| formula | symmetry | system | method | volume per atom [Å3/atom] | experimental value |
|---|---|---|---|---|---|
| PbThF6 | P321 | - | r²SCAN | 14 | - |
| NbVSe4 | P2/m | - | r²SCAN | 23 | - |
| KMn4NCl6 | Pm | - | r2SCAN+U | 25 | - |
| Rb4Pb2Ti3O7 | P-1 | - | r²SCAN | 23 | - |
| Ti2OCl | P-3m1 | - | r2SCAN+rVV10 | 14 | - |
| VPdGa | F-43m | - | r²SCAN | 16 | - |
| CsFe2O3(OH) | P21 | - | GGA-PBE | 18 | - |
| LaRh2SnSi | P4/nmm | - | r²SCAN | 19 | - |
| hexagonal MnCoGe | P63/mmc | - | GGA-PBE | 12 | - |
| Y2Pt2Sn | P4/mbm | no spin | GGA-PBE | 22 | - |
| Fe5Sb4 | P63/mmc | - | GGA-PBE | 17 | - |
| Mn4Ni4PtZn | R-3m | - | r²SCAN | 13 | - |
| Mg3Ni3MnO8 | R-3m | - | r2SCAN+U | 10 | - |
| Sr2SnO4 | P42/ncm | - | r²SCAN | 15 | - |
| BaAg2CdSb2 | P21/m | - | r2SCAN+rVV10 | 27 | - |
| BrF | Cmc21 | - | r2SCAN+rVV10 | 22 | - |
| KYBeF6 | P21/m | - | r²SCAN | 13 | - |
| Cr2AlB2 | Cmmm | - | GGA-PBE | 9 | - |
| SbSiI7 | P63 | - | r2SCAN+rVV10 | 43 | - |
| Lu2Pt3Au3 | R-3m | - | r²SCAN | 18 | - |
| FeV2Se4 | Pm | - | r²SCAN | 20 | - |
| Li5Hg2As3Se12 | Pc | - | r²SCAN | 25 | - |
| PdP2 | C2/c | - | r²SCAN | 17 | - |
| Ni2FeSbO6 | R3 | - | HSE | 10 | - |
| Na7Bi3O10 | P-1 | - | r2SCAN+D3 | 13 | - |
| InCrO3 | R-3 | - | r2SCAN+U | 11 | - |
| Ca4Y2Mg3Al9 | R-3m | no spin | r²SCAN | 22 | - |
| YAsOSe2 | C2/c | - | r²SCAN | 22 | - |
| In4SnTeBr4 | P-4m2 | - | HSEsol | 31 | - |
| CaMnSn | P-62m | - | r²SCAN | 25 | CaMnSn (P4/nmm): volume 25.16 Å³/atom (diffraction) |
| Ba2GdWO6 | R-3 | - | r2SCAN+U | 15 | - |
| infinite-layer SrFeO2 | P4/mmm | - | r2SCAN+U+rVV10 | 14 | volume 13.84 Å³/atom (diffraction) |